First-principles data

With HSE06 hybrid DFT, we obtain for PbSSnTe (010) [Cm, no. 8] (d_slab = 4.4 Å) an ionization potential of 5.10 eV.

Calculations on α-cadmium sulphate (100) [Pmn2_1, no. 31] (d_slab = 6.6 Å) with HSE06@PBE yield an ionization potential of 8.94 eV.

With HSE06@PBE, we obtain for a free-standing 2D crystal of Cl2F4Zr3 an ionization potential of 4.30 eV.

Calculations on F3ISn2 (110) [Cmcm, no. 63] (d_slab = 4.1 Å) with HSE06@PBE yield an ionization potential of 6.12 eV.

With DFT (PBEsol), we obtain for Al2GeO7Si (010) [Cm, no. 8] (d_slab = 11.8 Å) an ionization potential of 7.14 eV.

Calculations on ordered TlAl0.5In0.5Se2 (100) [I-42m, no. 121] (d_slab = 8.0 Å) with rev-vdW-DF2 yield an ionization potential of 5.99 eV.

With RPBE, we obtain for a free-standing 2D crystal of HfS2Se2Sn an ionization potential of 6.12 eV.

With HSEsol, we obtain for the (110) surface of zinc-blende InSb [F-43m] (11.7 Å film) an ionization potential of 4.98 eV. In experiments on it, the ionisation energy is 4.77 eV (single crystal, (110) face, 300 K, p-type, 5e14 cm-3, photoelectric emission).

With HSE06@PBE, we obtain for a film, in (11-20) orientation, of YAlO3 (yttrium orthoaluminate) (film thickness ~11 Å, plane indexed on the ordered lattice) an ionization potential of 7.74 eV.

With DFT (PBEsol), we obtain for MgNbO6Ta (101) [P-42_1m, no. 113] (d_slab = 8.4 Å) an ionization potential of 7.73 eV.

Calculations on rhombohedral germanium monotelluride (11-20) (d_slab = 8.3 Å) with DFT (PBEsol) yield an ionization potential of 4.60 eV.

With DFT (PBEsol), we obtain for AsGa2InP2 (010) [Cm, no. 8] (d_slab = 6.0 Å) an ionization potential of 5.22 eV.

Calculations on the (11-20) facet of KYF4 (potassium yttrium tetrafluoride) [R-3m, no. 166] (d_slab = 7.9 Å) with DFT-LDA yield an ionization potential of 7.77 eV.

With DFT (PBE), we obtain for gamma-NOTa (001) (d_slab = 12.8 Å) an ionization potential of 6.09 eV.

With HSEsol, we obtain for a sheet of WMoO4 [Cm] (3 layers) an ionization potential of 7.03 eV.

Calculations on a free-standing 2D crystal of Bi3SbSeTe5 [Cm, no. 8] (number of layers: 2) with r²SCAN+rVV10 (remark: doubtful) yield an ionization potential of 5.39 eV.

Calculations on the (11-20) surface of In2AsSb [P3m1] (6.8 Å film) with DFT-LDA yield an ionization potential of 5.21 eV.

With DFT (PBEsol), we obtain for ordered Ge0.5Si0.5O2 (110) [I4_1md, no. 109] (d_slab = 4.3 Å) an ionization potential of 8.69 eV.

Calculations on a Va(S)^× center (site 1 of 5) in a sheet of ordered Sc2Se0.5S2.5 (supercell of 30 atoms) with DFT (PBE) (remark: doubtful) yield an ionization potential of 5.22 eV.

Calculations on alpha-tin(II) sulfide (010) [Pnma, no. 62] (d_slab = 8.1 Å) with DFT (PBE) yield an ionization potential of 5.07 eV. When SnS (Pnma) is measured, the ionisation energy is 4.71 eV (single crystal, 300 K, XPS).

With DFT (PBE), we obtain for a film, in (110) orientation, of GaBi (gallium bismuthide) (thickness: approx. 9 Å) an ionization potential of 3.84 eV.

With DFT (PBE), we obtain for the (100) surface of ZrTiO4 [C2/m] (15.4 Å film) an ionization potential of 6.00 eV.

With DFT (PBEsol), we obtain for a sheet of orthorhombic GeS [Pnma] (1 layer) an ionization potential of 4.99 eV. In the lab, GeS (orthorhombic layered, Pnma) shows an ionisation energy of 5.74 eV (XPS).

Calculations on the (100) surface of LaAlO3 [I4/mcm] (5.4 Å film) with DFT (PBE) yield an ionization potential of 5.64 eV.

Calculations on Ge3Si2Sn (100) [I-4m2, no. 119] (hydrogen-terminated film, 8.1 Å thick) with DFT (PBEsol) yield an ionization potential of 4.36 eV.

With r2SCAN meta-GGA, we obtain for a free-standing 2D crystal of ordered Sn0.5Ge0.5S [P2_1/m, no. 11] (1 monolayer) an ionization potential of 4.93 eV.

Calculations on the (11-20) surface of Mg2AsCl [R3m] (6.5 Å film) with RPBE yield an ionization potential of 4.55 eV.

Calculations on cubic silver(I) oxide (111) (d_slab = 10.9 Å) with WC yield an ionization potential of 5.07 eV.

With r²SCAN+D3(BJ), we obtain for the (10-10) surface of CsCaBr3 [P63/mmc] (20.0 Å film) an ionization potential of 6.38 eV.

Calculations on wurtzite indium(III) nitride (11-20) [P6_3mc, no. 186] (d_slab = 3.6 Å) with DFT (PBE) yield an ionization potential of 5.46 eV.

With r2SCAN meta-GGA, we obtain for the (0001) surface of alpha-quartz BeF2 [P3121] (5.3 Å film) an ionization potential of 10.07 eV.

With DFT (PBE), we obtain for Pb3SSeTe (010) [Imm2, no. 44] (d_slab = 6.3 Å) an ionization potential of 4.48 eV.